DFT results

At the DD-PBE0 level, monoclinic Rb<sub>3</sub>KCu<sub>2</sub>P<sub>2</sub> (space group Pm) shows a calculated band-gap energy of 2.0 eV. According to HSE06+D3(BJ), tetragonal YCu<sub>2</sub>As<sub>2</sub>Te<sub>2</sub>O<sub>4</sub> (space group I4/mmm) has a calculated band-gap energy of 0.0 eV. According to r²SCAN, K3BSb2 (space group C2/c) (on the lattice of K3BAs2) has a calculated band-gap energy of 1.2 eV. According to HSE, orthorhombic CaAuO<sub>2</sub> (space group Cmmm) (with the lattice vectors of SrAuO<sub>2</sub>) (remark: doubtful) has a calculated band-gap energy of 0.5 eV. At the HSE level, tetragonal Tl<sub>2</sub>CdGeS<sub>4</sub> (space group I-42m) shows a calculated band-gap energy of 1.6 eV. At the HSE level, triclinic C<sub>6</sub>H<sub>23</sub>N<sub>3</sub>NiO<sub>7</sub>Se (space group P-1) shows a calculated band-gap energy of 4.3 eV. At the HSE level, hexagonal silica (SiO<sub>2</sub>) (space group P6<sub>2</sub>22) (+2.4% [0001] uniaxial strain, lateral dimensions fixed) shows a calculated band-gap energy of 7.3 eV. In the lab, unstrained SiO2 (quartz, P3121) shows a band gap of 9.0 eV (approximate). At the HSE level, rhombohedral Ga<sub>3</sub>Al<sub>5</sub>P<sub>7</sub>As (space group R3m) (ε<sub>biax</sub> = +0.75% in the (0001) plane) shows a calculated band-gap energy of 2.2 eV. At the HSE level, Sc2S3 (space group Fddd) (-1.6% uniaxial strain along [001]) shows a calculated band-gap energy of 1.9 eV. When unstrained Sc2S3 (Fddd) is measured, the band gap is 2.8 eV. At the DD-RSH-CAM level, K2TlPO4 (space group Imm2) (-0.75% biaxial strain in the (001) plane) shows a calculated band-gap energy of 6.7 eV. At the GGA-PBEsol level, cubic Ba<sub>2</sub>SrIrS<sub>6</sub> (space group Fm-3m) (remark: doubtful: a missing or small moment may come from starting with too little spin, or none) shows a calculated band-gap energy of 0.0 eV. According to rev-vdW-DF2, Mo2O2ICl7 (space group P1) (at 0.5 GPa) has a calculated band-gap energy of 0.6 eV. At the HSE level, CoNi8 (space group I4/mmm) shows a calculated band-gap energy of 0.0 eV. At the RS-DDH level, monoclinic Mg<sub>4</sub>WTe<sub>3</sub>O<sub>16</sub> (space group C2) shows a calculated band-gap energy of 5.1 eV. At the HSE level, rhombohedral Ga<sub>3</sub>N<sub>2</sub>As (space group R3) (under an applied pressure of 4.5 GPa) shows a calculated band-gap energy of 0.6 eV. At the HSE06+D3(BJ) level, C6H15Cl3CuN2O (space group Pna21) (at 1.5 GPa) shows a calculated band-gap energy of 3.3 eV. According to GW (G₀W₀@HSE06), Mg3Ga2O6 (space group R3m) (on the lattice of Mg3In2O6) has a calculated band-gap energy of 3.7 eV. At the HSE level, cubic TaCoCu<sub>4</sub> (space group F-43m) shows a calculated band-gap energy of 0.0 eV. At the HSE level, trigonal Cr<sub>2</sub>BiTe<sub>6</sub> (space group P-31m) (ferromagnetic (11-20) planes stacked antiferromagnetically) shows a calculated band-gap energy of 0.0 eV. At the HSE level, triclinic CuMnO<sub>2</sub> (space group P-1) (-2% uniaxial strain parallel to [100]) shows a calculated band-gap energy of 2.1 eV. According to M06-HF, GaBPAs (space group Pmm2) has a calculated band-gap energy of 5.0 eV. According to GW (G₀W₀@PBE), tetragonal ordered Ge<sub>0.5</sub>Si<sub>0.5</sub>O<sub>2</sub> (space group I4<sub>1</sub>md) (ε<sub>biax</sub> = -3% in the (001) plane) has a calculated band-gap energy of 6.2 eV. According to PBEsol+DMFT, TiTaMoIr (space group F-43m) has a calculated band-gap energy of 0.0 eV. According to HSE12s, D019 Ni<sub>3</sub>In (under an applied pressure of 4 GPa) has a calculated band-gap energy of 0.0 eV. Experimentally, Ni3In (P63/mmc) at ambient pressure has a band gap of 0 eV (a metal, no gap).